Computed values

Task: estimate the r²SCAN result for barium calcium carbonate in P321, no. 150.
Answer: modulus of rigidity 28.2 GPa, E 74.1 GPa, Poisson's ratio 0.31, density 3.70 g/cm3, bulk modulus of elasticity 63.4 GPa and universal anisotropy factor AU 0.34
When BaCa(CO3)2 (P321) is measured, the density is 3.62 g/cm³ (paralstonite, X-ray density, X-ray cell) and the bulk modulus is 60 GPa (alstonite, earlier experiment).